Calculated properties

crystal & space group & system & method & remark & result & observed \\
\hline
Heusler TiCo2Sn (110) & #225 & 8.5 Å thick film & LDA & - & net magnetic moment μ 0.02 μB/atom & - \\
Ca2AgAu3Si2S8 & #3 & - & PBEsol & - & electron effective mass m* 0.30 m0 & - \\
Sc2CrF8 (110) & #12 & 5.1 Å thick film & r²SCAN & - & CBM depth below vacuum 3.98 eV & - \\
Nb2IrSi2 (100) & #127 & 9.2 Å thick film & r2SCAN+SOC & - & E_vac − E_F 4.30 eV & - \\
ZnScAlSnN4 & #6 & - & PBEsol & - & ρ 5.050 g/cm3; ⟨d_NN⟩ 1.983 angstrom; lattice parameter along the a axis 5.305 angstrom; unit cell dimension b 3.331 angstrom; cell parameter along the c axis 5.807 angstrom; β angle of the conventional unit cell 90.11 degrees & - \\
InSnSb & P3m1 & (11-20) surface, 6.4 Å film & LDA & doubtful: it includes the strain energy of another functional's geometry & surface formation energy 0.46 J/m^2 & - \\
Ni3Sn-type Ni3In & - & substitutional cadmium on the indium site, 1 out of 6 & HSEsol & - & electronic density of states near the Fermi level (within about 0.4 eV) 0.377 states/eV per atom; spin polarisation in the vicinity of the Fermi level -30.92 %; largest on-site spin moment 0.698 μB & - \\
AlB2N3 & - & substitutional oxygen on the nitrogen site in a sheet, 16.7% O substitution & r²SCAN & - & net μ_spin per cell 1 μB; largest on-site spin moment 0.119 μB & - \\
In7P3As4 & #146 & substitutional tin on the arsenic site (site 2 of 2), 1 out of 8 & TM & doubtful & net μ_spin per cell 0.241 μB; largest on-site spin moment 0.043 μB & - \\
RbScFeCl6 & #149 & neutral rubidium self-interstitial, 27 atoms per supercell & r²SCAN & - & largest displacement of a host atom 0.337 angstrom & - \\
Sc5Pd4Al & - & (101)-cut slab, around 10 Å thick, {510} surface in the parent cubic setting, substitutional Rh on the outermost Pd sites & HSE06 & - & electronic density of states near the Fermi level (within about 0.2 eV) 0.541 states/eV per atom & - \\
FeZn2 (110) & #139 & 7.3 Å thick film & LDA & - & E_vac − E_F 3.81 eV & - \\
Ba2Nb5O9 & #123 & substitutional sodium on the niobium site (5-fold site), 1 out of 10 & HSE06 & - & electronic density of states near the Fermi level (within about 0.4 eV) 0.081 states/eV per atom & - \\
copper niobate (100) & #2 & 7.3 Å thick film & HSE06 & not the ground state & ⟨d_NN⟩ 1.841 angstrom; height difference between the highest and lowest nuclei in the film 5.858 angstrom; shortest interatomic distance 1.773 angstrom & - \\
Fe2AlGe & #221 & neutral helium in an interstitial position, 32 atoms per supercell & r²SCAN & - & largest displacement of a host atom 0.201 angstrom & - \\
CoPt & - & (10-10)-cut slab, ca. 9 Å thick & HSE03 & - & electronic density of states near the Fermi level (within about 0.2 eV) 0.412 states/eV per atom; spin polarisation in the vicinity of the Fermi level -22.93 %; largest on-site spin moment 2.256 μB & - \\
CaAg2S2 (11-20) & #164 & 10.3 Å thick film & WC & doubtful: it includes the strain energy of another functional's geometry & surface formation energy 0.66 J/m^2 & - \\
AcBr2I (010) & #63 & 12.2 Å thick film & r2SCAN+SOC & doubtful: it includes the strain energy of another functional's geometry & surface formation energy 0.07 J/m^2 & - \\
Mg2GeSiO6 (010) & #14 & 10.1 Å thick film & HISS & - & calculated min. direct gap 5.621 eV & - \\
Co2Al5 & #166 & - & BEEF-vdW & - & electronic density of states near the Fermi level (within about 0.2 eV) 0.545 states/eV per atom; spin polarisation in the vicinity of the Fermi level -20.95 %; largest on-site spin moment 0.675 μB & - \\
Ge4S2SeTe & #160 & - & HSE06 & - & ΔE_f -0.11 eV atom⁻¹ & - \\
La3Cu & P4/mmm & (110) surface, 10.3 Å film & r2SCAN+SOC & - & electronic density of states near the Fermi level (within about 0.2 eV) 1.227 states/eV per atom & - \\
Pd3Te8 & R-3 & - & r²SCAN & - & lattice parameter along the a axis 9.499 angstrom; cell parameter along the c axis 10.81 angstrom & - \\
Hf2Ta3VC6 & #12 & neutral boron in an interstitial position, 36 atoms per supercell & r²SCAN & - & electronic density of states near the Fermi level (within about 0.4 eV) 0.276 states/eV per atom & - \\
ZnVO3 (010) & #63 & 10.2 Å thick film & r2SCAN+rVV10 & - & net magnetic moment μ 0.20 μB/atom & - \\
Y2CuS2Te2O14 & #2 & - & SevenNet-l3i5 (machine-learned potential) & - & average volume per atom 13.8 A^3/atom & volume 13.27 Å³/atom (298 K, diffraction) \\
HfSnO4 & #47 & - & r2SCAN+rVV10 & - & calculated width of the largest electronic gap close to E_F 2.788 eV; calculated energy gap between occupied and unoccupied states 2.788 eV & - \\
Cu2MoCl6 & #148 & atomically thin sheet, number of layers: 1 & rev-vdW-DF2 & - & ΔE_f -0.75 eV atom⁻¹ & - \\
HfZrBiSb (11-20) & #164 & 8.2 Å thick film & HSE12s & - & electronic density of states near the Fermi level (within about 0.2 eV) 0.574 states/eV per atom & - \\
In3N2As & #8 & neutral nitrogen vacancy (site 4 of 4), pure-element reservoirs, 36-atom supercell & HSE06 & doubtful: it includes the strain energy of another functional's geometry & energy of formation 1.22 eV & - \\
LaTaSi3 (11-20) & #194 & 9.3 Å thick film & HSE06 & - & calculated VBM–CBM gap 0.00 eV & - \\
HfPt2Cu (001) & #59 & 9.6 Å thick film & PBEsol & - & surface formation energy 1.69 J/m^2 & - \\